crystal, symmetry, case, functional, average volume per atom [A^3/atom], observed
tetragonal Fe5Pt4Ni, P4/mmm, "ε_[001] = +1.5%, uniaxial", EAM (force field), 12, -
tetragonal Pb3CdSe4, P4/mmm, "ε_[110] = -4.5%, uniaxial", r²SCAN, 27, -
cubic MgLa3Ru, Pm-3m, "(001) biaxial strain, ε = +0.5%", GGA-PBEsol, 33, -
trigonal CsKNaP, P-3m1, -, GGA-PBEsol, 34, -
β-RbCrCl3, C2/m, -, HSE, 28, -
tetragonal Li8Sn, I4/mmm, -, PET-OMAD-S (machine-learned potential), 19, -
trigonal selenium, P3_121, -, PET-MAD-S 1.6+D3(BJ) (machine-learned potential), 27, volume 26.10 Å³/atom (diffraction)
tetragonal HfTiGe2O8, I-4, "(001) biaxial strain, ε = +0.8%", rSCAN, 10, -
Ta2ReS2Se4, P3m1, -, LDA, 20, -
Pb4SnSe3Te2, I4mm, -2% biaxial strain in the (001) plane, PET-OMAD-S (machine-learned potential), 29, -
orthorhombic PtCoNiSi6, Imm2, -, r²SCAN, 14, -
monoclinic Sn5S2Se2Te, C2/m, -, r²SCAN, 27, -
monoclinic CaGa4O7, C2/c, -, r²SCAN, 14, volume 13.36 Å³/atom (diffraction)
vacancy-ordered double perovskite cesium hexachlorostannate, -, -, r²SCAN, 32, volume 30.97 Å³/atom (diffraction)
orthorhombic ordered Sn0.5Ge0.5Se, Pmc2_1, -, rev-vdW-DF2, 25, -
Mo2W2PdPt7, Pmm2, -0.75% biaxial strain in the (001) plane, r²SCAN, 15, -
triclinic Mg4TiSnO8, P-1, -, MACE-MPA-0 (machine-learned potential), 13, -
dry ice (carbon dioxide), -, -, r²SCAN+D4, 13, "volume 14.82 Å³/atom (150 K, diffraction)"
monoclinic potassium metathiosilicate, C2/m, -, SG4, 27, -
trigonal MgHg3Se3Te, P3m1, "(11-20) biaxial strain, ε = -1.5%", MS0, 29, -
C18H10Cl2O2S2, P-1, -, r²SCAN+D3(BJ), 11, "volume 11.20 Å³/atom (130 K, diffraction)"
tetragonal Y5AgIn4, P4/mmm, -, PET-OMat-S (machine-learned potential), 26, -
wurtzite magnesium sulfide, P6_3mc, -, LDA, 22, MgS (Fm-3m): volume 17.61 Å³/atom (diffraction)
Ti4GaC3 MAX phase, -, -, GFN1-xTB (tight binding), 11, -